First-principles data

Crystal  Symmetry  Case  Functional  Remark  Result  lab value
Au2Bi2O2SSe  P4mm  -  HSE06+D3(BJ)  doubtful: it includes the strain energy of another functional's geometry  formation energy -0.56 eV/atom  -
lanthanum tantalum oxide (LaTaO4)  Cmc2_1  +1% uniaxial strain along [010]  r2SCAN meta-GGA  -  theoretical band gap 3.90 eV  -
Nb-Co-Pb compound NbCoPb  F-43m  -  WC  -  electron effective mass 1.37 m_e  -
Na2PoI6  I4/m  -  MVS  doubtful  hole mass (harmonic mean over directions) 1.377 m_e  -
CuGeSbTe  R3m  +2.4% shear strain between [0001] and [11-20]  r2SCAN meta-GGA  without LO-TO splitting  highest zone-center phonon 237 cm-1  -
lanthanum copper silicide (LaCuSi)  P-6m2  -  revTPSS  -  density of states within about 0.2 eV of the Fermi level 0.749 states/eV per atom; mean Fermi velocity 2.789 10⁵ m/s  -
bismuth ruthenium aluminum oxide (Bi2RuAlO6)  R-3  -  MACE-MPA-0 (machine-learned potential)  -  elastic constant C44 48.11 GPa; highest zone-centre vibration of the computed cell 577.7 cm⁻¹; Poisson's ratio (Hill average) 0.318; longitudinal speed of sound in a polycrystal 4.460 km/s; transverse speed of sound in a polycrystal 2.304 km/s; elastic Debye temperature 334.9 K  -
Nb-Cd compound NbCd2  P6/mmm  -  WC  -  volume 19.0 Å³/atom  -
Na2ZnSiTe4  I-4  -  MS0  -  electron effective mass 1.58 m_e  -
titanium ruthenium telluride (TiRuTe)  F-43m  -  DFT (PBEsol)  -  volume 18.6 Å³/atom  -
Zr-Pd-Au compound Zr4PdAu  Cmmm  -  HSE06 hybrid DFT  -  elastic Debye temperature 298.1 K  -
TlSe-type InGaTe2  -  +1% biaxial strain in the (110) plane  HSE06 hybrid DFT  -  theoretical band gap 0.26 eV  -
magnesium calcium zinc telluride (MgCaZn3Te5)  Imm2  -  r2SCAN+D3(BJ)  -  mean electronic relative permittivity 6.316; long-wavelength refractive index (mean over directions) 2.513  -
Hg2STe  P-4m2  +3% biaxial strain in the (001) plane, other dimensions held  HSE06 hybrid DFT  -  energy relative to the unstrained cell 15.96 meV/atom; mean in-plane stress, positive in tension 2.668 GPa  -
C3IN  P21/m  at 3 GPa  LDA+SOC  without LO-TO splitting  highest zone-center phonon 2259 cm-1  -
gold tin antimonide (Au2SnSb)  R-3m  +1.5% biaxial strain in the (11-20) plane, other dimensions held  DFT (PBEsol)  -  density of states within about 0.2 eV of the Fermi level 0.477 states/eV per atom; mean Fermi velocity 9.931 10⁵ m/s; energy relative to the unstrained cell 5.866 meV/atom; mean in-plane stress, positive in tension 2.631 GPa  -
lead vanadium oxide (Pb2VO4)  I4/mmm  -  DFT-LDA  -  density of states within about 0.2 eV of the Fermi level 0.323 states/eV per atom; spin polarisation near the Fermi level 84.53 %; largest spin moment on one atom 0.632 μB  -
tantalum niobium carbide (TaNb3C3)  R3m  -  DFT (PBEsol)  -  lowest optical phonon at the zone centre (negative if imaginary) 74.02 cm⁻¹; resistivity from phonons at 300 K (in the basal plane) 67.06 μΩ cm; resistivity from phonons at 300 K (along c) 107.9 μΩ cm; electron-phonon coupling constant λ 0.556; electrons' mean free path at 300 K 3.997 nm  -
AlB5Sb5As  Pm  -  r2SCAN+D3(BJ)  -  theoretical band gap 0.77 eV  -
InGa4SbP4  Cm  -  r2SCAN meta-GGA  -  formation energy -0.40 eV/atom  -
TaNbSiC3  P3m1  -  r2SCAN meta-GGA  -  lowest optical phonon at the zone centre (negative if imaginary) 78.29 cm⁻¹  -
Cu3VSe3Te  R3m  -  MS-B86bl  -  volume 22.9 Å³/atom  -
Pb3MgSe2Te2  R3m  +2% biaxial strain in the (10-10) plane  DFT-LDA  -  energy relative to the unstrained cell 5.591 meV/atom; mean in-plane stress, positive in tension 1.581 GPa  -
TaTiMo4  P-3m1  -  PET-OMat-S (machine-learned potential)  -  elastic constant C44 76.01 GPa; Poisson's ratio (Hill average) 0.361; longitudinal speed of sound in a polycrystal 5.358 km/s; transverse speed of sound in a polycrystal 2.497 km/s; elastic Debye temperature 331.1 K  -
KFeO6Cl  P312  -  HSE06 hybrid DFT  -  density 3.301 g/cm³; mean distance to the nearest neighbour 1.791 Å; lattice constant a 4.676 Å; lattice constant c 6.015 Å; mean distance from the K site to its 6 nearest neighbours 2.718 Å  -
barium copper cadmium sulfide (Ba2Cu2Cd2S5)  C2/m  -1% uniaxial strain along [001]  DFT (PBEsol)  doubtful  mean electronic relative permittivity 7.370; long-wavelength refractive index (mean over directions) 2.715  -
strontium lithium aluminum silicide (Sr2Li3Al4Si)  P-4m2  on the lattice of Sr2Zn3Al4Si  HSE06 hybrid DFT  -  theoretical band gap 0.00 eV  -
silver zinc chloride (AgZnCl3)  Cmc2_1  -  HSE06+D3(BJ)  -  theoretical band gap 3.91 eV  -
rhombohedral LaCrO3  -  -  PBEsol+SOC  not the ground state  largest spin moment on one atom 2.680 μB; largest orbital moment on one atom, in size 0.031 μB  LaCrO3 (Pnma): ordered moment = 2.8 μB (powder, for Cr, neutron diffraction)
Ba3Sb2O8  R-3m  +2.4% biaxial strain in the (0001) plane, other dimensions held  DFT (PBEsol)  -  lowest optical phonon at the zone centre (negative if imaginary) -63.59 cm⁻¹  -
lithium zirconium iridium germanide (LiZrIrGe)  F-43m  -  DFT (PBEsol)  -  formation energy -0.78 eV/atom  -
BaHfAs2O8  C2/m  at 8 GPa  HSE06 hybrid DFT  -  theoretical band gap 5.99 eV  -